DFT results

BaZn2GeAs (I4mm) was studied in HSE06 hybrid DFT (remark: without LO-TO splitting), where its maximum zone-center phonon frequency (no LO-TO splitting) equals 188 cm-1.
Within r2SCAN+D3(BJ)-ATM, orthorhombic TiSrSi$_2$O$_7$ (Cmcm) is found to have a calculated smallest valence-to-conduction band gap at the same k-point of 4.333 eV.
Within PET-OMAD-S (machine-learned potential), tetragonal AlNaSe$_2$ (I$\bar{4}$2d) is found to have a ΔE$_f$ of -1.0 eV/atom.
trigonal Zn$_3$CaSSe$_3$ (P3m1) was studied in HSE06 hybrid DFT, where its calculated smallest valence-to-conduction band gap at the same k-point equals 2.497 eV.
Within DFT-LDA, monoclinic Cd$_2$Cs$_2$SPo$_2$ (C2/m) ([001] axis strained uniaxially by +3%) is found to have an axial stress under uniaxial loading (tensile positive) of 0.485 GPa.
tetragonal ordered Na$_{0.5}$Li$_{0.5}$GaS$_2$ (I$\bar{4}$) was studied in DFT (PBEsol), where its low-frequency dielectric constant equals 8.
Within HSE06 hybrid DFT, tetragonal NbHf$_2$As (P4/mmm) is found to have a Debye temperature from elastic constants of 337.2 K.
ScIrSi3 (I4mm) (on the lattice of YIrSi3) was studied in DFT (PBEsol) (remark: without LO-TO splitting), where its maximum zone-center phonon frequency (no LO-TO splitting) equals 432 cm-1.
Within DFT-LDA, pyrite-type SiN$_2$ is found to have a calculated smallest valence-to-conduction band gap at the same k-point of 5.745 eV.
rhombohedral Bi$_3$Mg$_4$K (R$\bar{3}$m) was studied in HSE06 hybrid DFT, where its calculated energy gap equals 0.5 eV.
Within PET-OMat-S (machine-learned potential), tetragonal NiLaCa$_2$Sr (P4/mmm) is found to have a ΔE$_f$ of -0.1 eV/atom.
SbAsS2F2 (Pmn21) was studied in rVV10, where its directionally averaged hole effective mass (harmonic mean) equals 0.870 m_e.
Experimentally, unstrained Fe2CoSi (inverse Heusler Xa (Hg2CuTi type), F-43m) has a saturation moment per atom of 1.248 μB. inverse Heusler Fe2CoSi (F-43m) (+0.75% biaxial strain in the (001) plane) was studied in r2SCAN meta-GGA, where its net magnetic moment μ equals 1.3 μB per atom.
Experiment gives unstrained CdSe (P63mc) a band gap of 1.73 eV (bulk). Within WC, wurtzite CdSe ([11$\bar{2}$0] axis strained uniaxially by -2.25%) is found to have a calculated smallest valence-to-conduction band gap at the same k-point of 0.562 eV.
trigonal SnTi$_2$Ba$_3$O$_9$ (P$\bar{3}$m1) was studied in HSE06+BSE, where its binding energy of the first direct exciton equals 0.598 eV, its spectral position of the lowest-energy bright exciton equals 3.628 eV and its refractive index at 589 nm including excitonic effects equals 2.456.
monoclinic NbW$_2$HfSi$_4$ (Pm) was studied in HSE06 hybrid DFT, where its calculated energy gap equals 0.0 eV.